DFT results

Formula; Symmetry; Case; measured; Theory; Computed lowest direct bandgap [eV]
layered alpha-LiAlO2; -; -; -; GW (G0W0@PBE); 9.363
hexagonal La2O3; P-3m1; +1.2% biaxial strain in the (0001) plane; La2O3 (C-form, Ia-3): optical gap 5.6 eV (film, onset of strong absorption, UV absorption edge); PBEsol; 3.881
BeTe; F-43m; -; smallest direct gap 4.2 eV; GW (G0W0@PBEsol); 4.628
AlBN2; R3m; (11-20) in-plane biaxial strain of -3%; -; GW (G0W0@PBE); 5.479
LiScS2; R-3m; +2.25% [1-100] uniaxial strain; -; PBE0; 4.239
Na2O; Fm-3m; -3% uniaxial strain along [001], other dimensions held; -; LAK; 2.840
cubic PbF2; -; -; band gap 5.0 eV (cubic); GW (G0W0@PBE); 6.554
fluorite CaF2; -; +0.5% [001] uniaxial strain; unstrained CaF2 (Fm-3m): smallest direct gap 12.1 eV (far-UV reflectance); HSE06@PBE; 9.758
SrCd2Sb2; P-3m1; -; -; MS2; 0.227
NaLi2Sb; Fm-3m; at 2.5 GPa; -; r2SCAN0; 4.146
InAlPAs; P3m1; (0001) in-plane biaxial strain of +0.75%; -; HSE06@PBE; 1.923
2H-SnS2; P-3m1; (0001)-plane biaxial strain: +1.6%, cell clamped out of plane; unstrained SnS2 (P-3m1): smallest direct gap 2.88 eV (optical measurement); HSE06@PBE; 2.217